crystal  symmetry  case  functional  remark  result  experiment
PtAg2Cu5  Cm  -  PBEsol  -  DOS within ~0.4 eV of EF 0.325 states/eV per atom  -
Zr2Pd9Ge  P4/mmm  neutral Ge-on-Pd antisite (site 2 of 4), 24-atom cell, from the pure elements  optPBE-vdW  doubtful: it includes the strain energy of another functional's geometry  defect formation enthalpy ΔHf 1.86 eV  -
Pt2Pd2Sn  C2/m  (110) surface, 10.2 Å thick film  PBEsol  -  work function Φ 4.98 eV  -
Mg8SiSn3  Pm-3m  -  GW (G₀W₀@r2SCAN)  -  theoretical minimum direct band gap 0.363 eV  -
CuAl2-type Ta2Ni  I4/mcm  -  PBEsol  -  cell volume per atom 15.2 Å³ per atom  volume 15.55 Å³/atom (diffraction)
Pb3SnS4  C2/m  (010) surface, 8.3 Å thick film  r²SCAN  -  ionization potential 4.64 eV  -
ordered PtS0.6Se1.2Te0.2  P3m1  neutral Li_i defect, cell size N_atoms = 45  r2SCAN+D3(BJ)  -  DOS within ~0.4 eV of EF 0.277 states/eV per atom  -
Nb2TaAu2  Fmmm  -  HSE06  -  theoretical E_gap 0.00 eV  -
iron chromium sulfide  C2/m  (010) surface, 4.7 Å thick film  r²SCAN  doubtful  magnetic moment per atom 0.48 Bohr magnetons per atom  -
Ca2Pd4InSn  P-3m1  (10-10) surface, 3.9 Å thick film  r²SCAN  -  theoretical E_gap 0.00 eV  -
manganese  Cmcm  (010) surface, 13.7 Å thick film  optB86b-vdW  doubtful: it includes the strain energy of another functional's geometry  surface energy 3.60 J/m2  -
AgGa4Al3  P-1  neutral V_Al defect (10-fold site), cell size N_atoms = 32  PBEsol  -  DOS within ~0.4 eV of EF 0.383 states/eV per atom  -
W6Ag  R-3  (10-10) surface, 10.3 Å film  PBEsol  -  DOS within ~0.2 eV of EF 0.727 states/eV per atom  -
Ta8Nb5  P-1  (100) surface, 10.5 Å film  r²SCAN  -  theoretical E_gap 0.00 eV  -
BaGaBO3F2  P63/m  Zn_Ga defect, 1 of 6 replaced  DD-RSH-CAM  -  theoretical width of the largest electronic gap close to EF 7.142 eV; theoretical energy separation between the highest filled and lowest empty states 0.000 eV; total magnetization of the cell 1 Bohr magnetons; maximum site-projected spin moment 0.260 Bohr magnetons  -
VW2Cr3  P4/mmm  (101) surface, 11.2 Å thick film  HSE06  -  work function Φ 3.92 eV  -
WHfTe3S  Cm  -  r2SCAN+rVV10  -  theoretical E_gap 0.00 eV  -
Zr2RuGa8  P4/mmm  Cd_Ga defect (site 2 of 3), 1 of 32 replaced  r²SCAN  -  a-axis lattice constant 4.165 Å; lattice constant c 10.81 Å; average of the 12 shortest interatomic distances from the doping site 2.958 Å; lattice volume change on a per-atom basis 0.562 %  -
BaAgAlH6  F-43m  neutral V_Al defect, 36-atom supercell, referenced to the pure elements  MACE-MPA-0 (machine-learned potential)  -  defect formation enthalpy ΔHf 1.49 eV  -
La4InTe3  I4/mmm  neutral V_Te defect (site 1 of 2), 32-atom supercell, referenced to the pure elements  r²SCAN  -  defect formation enthalpy ΔHf 4.68 eV  -
Sn4S6SeTe  P3m1  -  LDA  -  DOS within ~0.4 eV of EF 0.173 states/eV per atom  -
BaZnPb  P63/mmc  Mg_Zn defect, 1 of 8 replaced  PET-OMat-S (machine-learned potential)  -  substitution energy E_sub 0.11 eV  -
WMoAl10  P312  -  HSE06  -  DOS within ~0.4 eV of EF 0.141 states/eV per atom  -
Nb2CuC MAX phase  -  (11-20) surface, 6.2 Å thick film  HSE06  -  DOS within ~0.2 eV of EF 0.582 states/eV per atom  -
Fe2Ni5  C2/c  (110) surface, 8.0 Å film  LDA  -  work function Φ 4.67 eV  -
AgAuB2O4  C2  -  HSE06+D3  -  avg. distance from Ag to its 2 NNs 2.201 Å; avg. distance from Au to its 2 NNs 2.052 Å  -
Pt3Cu4  R3  -  r²SCAN  -  DOS within ~0.4 eV of EF 0.652 states/eV per atom  -
niobium nitride  P-62m  Mo_Nb defect (3-fold site), 1 of 18 replaced  OFR2  doubtful: it includes the strain energy of another functional's geometry  substitution energy E_sub 1.57 eV  -
MnFeCu2Te4  P-42m  -  HSE06  not the ground state; doubtful: it includes the strain energy of another functional's geometry  heat of formation -0.17 eV atom⁻¹  -
Li2AuGe  F-43m  neutral V_Au defect, 32-atom supercell, referenced to the pure elements  r²SCAN  -  defect formation enthalpy ΔHf 1.89 eV  -
Ta3Pt  Pm-3n  -  HSE06  -  DOS within ~0.4 eV of EF 0.732 states/eV per atom  -
Ag3Cu4  Cm  (010) surface, 6.9 Å thick film  r²SCAN  -  surface energy 1.33 J/m2  -